Calculated properties

Compound  Symmetry  Case  Theory  Remark  Result  experiment
Cu13Zn3  P-6m2  Mg dopant on a Zn site (Mg_Zn) (site 2 of 2), 1 in 9  r²SCAN  -  unit-cell edge length a 5.120 Å; c-axis lattice parameter 8.360 Å; ⟨d⟩ from the doped site to its 12 NNs 2.602 Å; change in average atomic volume 0.668 %  -
ZrWSi  -  (001) thin film, about 8 Å thick (on the ordered crystal's own axes)  GGA-PBEsol  -  unit-cell edge length a 3.507 Å; b 6.923 Å; average nearest-neighbor distance 2.587 Å; thickness excluding van der Waals radii 6.534 Å  -
CaYPd6  P-6m2  -  r²SCAN  -  unit-cell edge length a 5.853 Å; c-axis lattice parameter 4.664 Å  -
NbWMo2Te8  P-6m2  Se substituting for Te (site 1 of 4), 1 in 32  r2SCAN+rVV10  -  unit-cell edge length a 3.569 Å; c-axis lattice parameter 28.19 Å; ⟨d⟩ from the doped site to its 3 NNs 2.557 Å; change in average atomic volume -0.612 %  -
Pb2SeTe  R3m  Sb substituting for Se, 1 in 7  r²SCAN  -  unit-cell edge length a 4.379 Å; c-axis lattice parameter 24.11 Å; ⟨d⟩ from the doped site to its 6 NNs 3.212 Å; change in average atomic volume -0.186 %  -
Co2ZrSi2  I4/mmm  Ir dopant on a Co site (Ir_Co), 25% Ir  r²SCAN  -  unit-cell edge length a 3.781 Å; c-axis lattice parameter 9.703 Å; ⟨d⟩ from the doped site to its 4 NNs 2.327 Å; change in average atomic volume 4.420 %  -
V4GaPb  P4/mmm  -  r²SCAN  -  unit-cell edge length a 3.219 Å; c-axis lattice parameter 8.785 Å; ρ_calc 8.768 g/cm^3; average nearest-neighbor distance 2.614 Å; average bond length from Pb to its 14 closest atoms 2.985 Å  -
Zr2Sn2S7Se  P3m1  Br dopant on a S site (Br_S) (site 5 of 7), 3.57% Br  r2SCAN+D3(BJ)  -  unit-cell edge length a 3.686 Å; c-axis lattice parameter 23.82 Å; ⟨d⟩ from the doped site to its 3 NNs 2.804 Å; change in average atomic volume 0.385 %  -
η-AuSn4  Ccce  -  r²SCAN  -  unit-cell edge length a 6.492 Å; b 12.04 Å; c-axis lattice parameter 6.536 Å; ρ_calc 8.737 g/cm^3; average nearest-neighbor distance 2.892 Å; minimum distance between any two atoms 2.892 Å  a = 6.547, b = 11.757, c = 6.496 Å (X-ray diffraction, on the paper's own axes); AuSn4 (η, PtSn4 type, Aea2): density 9.2 g/cm³
Sr3CaAl8  R3m  -  r²SCAN  -  unit-cell edge length a 5.788 Å; c-axis lattice parameter 28.37 Å  -
Mg3N2  P63/mmc  C dopant on a N site (C_N) (5-fold site), 1 in 28  r²SCAN  -  unit-cell edge length a 3.463 Å; c-axis lattice parameter 12.13 Å; ⟨d⟩ from the doped site to its 5 NNs 2.092 Å; change in average atomic volume 0.709 %  -
TaRh2  Cmcm  -  r²SCAN  -  unit-cell edge length a 3.802 Å; b 12.03 Å; c-axis lattice parameter 3.932 Å; ρ_calc 14.28 g/cm^3; average nearest-neighbor distance 2.669 Å; minimum distance between any two atoms 2.632 Å  -
InPS2Se2  P1  Si substituting for In, 1 in 6  r²SCAN  -  unit-cell edge length a 5.867 Å; b 5.940 Å; c-axis lattice parameter 6.096 Å; ⟨d⟩ from the doped site to its 4 NNs 2.226 Å; change in average atomic volume -0.373 %  -
2H-YCuO2  -  Au dopant on a Cu site (Au_Cu), 1 in 8  HSE  -  unit-cell edge length a 3.530 Å; c-axis lattice parameter 11.47 Å; ⟨d⟩ from the doped site to its 2 NNs 1.978 Å; change in average atomic volume 0.935 %  -
MgZn5O6  C2/m  -  HSE  -  unit-cell edge length a 13.13 Å; b 3.017 Å; c-axis lattice parameter 6.028 Å; ρ_calc 6.389 g/cm^3; average nearest-neighbor distance 2.123 Å; conventional unit-cell parameter β 103.3 degrees  -
Ta2Nb4VN7  P-6m2  Hf substituting for Ta, 16.7% Hf  r²SCAN  -  unit-cell edge length a 2.930 Å; c-axis lattice parameter 19.92 Å; ⟨d⟩ from the doped site to its 6 NNs 2.251 Å; change in average atomic volume 0.420 %  -
PbFe2P4O14  P-1  N substituting for O (site 1 of 7), 1 in 28  GGA-PBEsol  not the ground state  unit-cell edge length a 4.826 Å; b 7.139 Å; c-axis lattice parameter 7.855 Å; mean shortest interatomic distance from the doping site 1.607 Å; change in average atomic volume -0.973 %  -
RuRhAl2  Fm-3m  Ir dopant on a Rh site (Ir_Rh), 1 in 8  r²SCAN  -  unit-cell edge length a 5.954 Å; ⟨d⟩ from the doped site to its 8 NNs 2.580 Å; change in average atomic volume 0.100 %  -
Na3LaCl6  R-3  -  HSE  -  unit-cell edge length a 7.085 Å; c-axis lattice parameter 19.97 Å; ρ_calc 2.413 g/cm^3; average nearest-neighbor distance 2.773 Å; minimum distance between any two atoms 2.761 Å  -
HfWSi  Pnma  C dopant on a Si site (C_Si), 1 in 8  r²SCAN  -  unit-cell edge length a 6.828 Å; b 3.481 Å; c-axis lattice parameter 8.089 Å; ⟨d⟩ from the doped site to its 9 NNs 2.570 Å; change in average atomic volume -2.430 %  -
HfTaGaC  P-3m1  Ge dopant on a Ga site (Ge_Ga), 1 in 8  r²SCAN  -  unit-cell edge length a 3.199 Å; c-axis lattice parameter 13.62 Å; ⟨d⟩ from the doped site to its 12 NNs 3.018 Å; change in average atomic volume -0.250 %  -
MoN  P3m1  Ge dopant on a Mo site (Ge_Mo), 1 in 18  r²SCAN  -  unit-cell edge length a 2.868 Å; c-axis lattice parameter 2.860 Å; ⟨d⟩ from the doped site to its 6 NNs 2.308 Å; change in average atomic volume 1.104 %  -
HfZrNb2N4  P3m1  -  r²SCAN  -  unit-cell edge length a 3.063 Å; c-axis lattice parameter 11.04 Å; ρ_calc 9.467 g/cm^3; average nearest-neighbor distance 2.220 Å; minimum distance between any two atoms 2.205 Å  -
Al8C3N4  R-3m  Br dopant on a N site (Br_N) (site 2 of 2), 8.33% Br  r²SCAN  -  unit-cell edge length a 3.263 Å; c-axis lattice parameter 56.60 Å; ⟨d⟩ from the doped site to its 4 NNs 2.506 Å; change in average atomic volume 5.098 %  -